First-principles data

Crystal  Symmetry  Case  Theory  Result  experiment
TlHo₃(AsO₄)₄  Pmmn, #59  -  r2SCAN+rVV10  cell volume per atom 12.8 Å3/atom  -
LaPt₃  Pm3̄m, #221  -  DFT (r2SCAN)  cell volume per atom 18.7 Å3/atom  volume = 16.91 Å³/atom (diffraction)
BeSiN₂  Pmc2₁, #26  -  DFT (r2SCAN)  magnetic moment per atom 0.00 Bohr magnetons per atom  -
Ti₅N₆  C2/m, #12  -  DFT (r2SCAN)  elongation of the equilibrium morphology 1; flatness of the equilibrium crystal shape 1.09; Wulff area fraction of the main facet family 54 %; weighted surface energy of the Wulff shape 1.26 J/m^2; energy of formation of a 5 nm nanocrystal -1.646 eV/atom; sphericity of the Wulff shape 0.83  -
V₄Mn₂CoSi  R3̄m, #166  -  DFT (r2SCAN)  compression modulus 117 GPa  -
PrPa2O6  P-3m1  (01-11) surface  DFT (r2SCAN)  WF 2.92 eV  -
ThTe₂  Pnma, #62  -  r2SCAN+D4  ρ_calc 8.53 g/cm3; energy relative to competing phases -44 meV atom⁻¹  -
TaW7  P4/mmm  (100) surface  DFT (r2SCAN)  specific surface energy 3.47 J/m^2  -